First-principles data

Calculations on BaMnSe3 (P21/m) with r²SCAN+rVV10 yield a volume of 26 Å³ per atom. With DFT-r2SCAN, we obtain for Ca2Ni3Si2 (C2/m, no. 12) a volume of 17 Å³ per atom. With DFT-r2SCAN, we obtain for YPt5As (P4/mmm) a volume of 17 Å³ per atom. With DFT-r2SCAN, we obtain for BiPd8Si2 (C2/m, no. 12) a volume of 16 Å³ per atom. With DFT-r2SCAN, we obtain for Mg6In2Sn (P42/mnm) a volume of 23 Å³ per atom. Calculations on Ag3K3P2 (R-3m, no. 166) with r²SCAN+rVV10 yield a volume of 26 Å³ per atom. Calculations on C6H6MnO6S (Pnma) with r²SCAN+rVV10 yield a volume of 11 Å³ per atom. Experiment gives it a volume of 11.22 Å³/atom (293 K, diffraction). With r²SCAN+rVV10, we obtain for scandium sesquitelluride (Sc2Te3) (Immm, no. 71) a volume of 30 Å³ per atom. In experiments on Sc2Te3 (Fddd), the volume is 29.41 Å³/atom (298 K, diffraction). With DFT-r2SCAN, we obtain for BaGa2O6Ti (C2/c, no. 15) a volume of 16 Å³ per atom. Calculations on HfSiV (I4/mmm, no. 139) with DFT-r2SCAN yield a volume of 16 Å³ per atom. Calculations on Ni2SnTb6 (Immm, no. 71) with DFT-r2SCAN yield a volume of 26 Å³ per atom. With DFT-r2SCAN, we obtain for Al9Co4Y11 (Cmmm, no. 65) a volume of 22 Å³ per atom.